Formula  Space group  System  Method  Remark  Atomic volume [A^3/atom]  experimental value
SnO2  P6_222  -  PBEsol  -  22.7  SnO2 (P42/mnm): volume = 11.91 Å³/atom (diffraction)
La2Zn17  R-3m  +0.75% uniaxial strain along [1-100]  PBE  -  17.0  unstrained La2Zn17 (R-3m): volume = 16.89 Å³/atom (diffraction)
CoCuAl5  Cm  -  PBE  -  14.3  -
LiIrSc2  Fm-3m  -  SevenNet-0 (machine-learned potential)  -  17.6  -
Ag3Sb  Pmm2  -1% uniaxial strain along [001]  r2SCAN+rVV10  -  19.4  unstrained Ag3Sb (Pmm2): volume = 18.93 Å³/atom (diffraction)
ScPb2TaO6  Amm2  -2% biaxial strain in the (001) plane  PBE  -  13.9  -
beta-GaN  -  -  r2SCAN  -  11.7  GaN (P63mc): volume = 11.52 Å³/atom (diffraction)
Mg3H4O5  P-3m1  +2.4% uniaxial strain along [1-100]  MACE-MPA-0+D3(BJ) (machine-learned potential)  -  8.4  -
Fe2MnNi  P4/mmm  -  PBEsol  doubtful  10.5  -
trigonal Te  -  +1% uniaxial strain along [1-100]  optB86b-vdW  -  33.5  unstrained Te (P3121): volume = 34.00 Å³/atom (diffraction)
CaCdF4  R-3m  -  PBEsol  -  13.2  -
LiCaIn2  F-43m  -  PET-MAD-S 1.6 (machine-learned potential)  -  23.8  -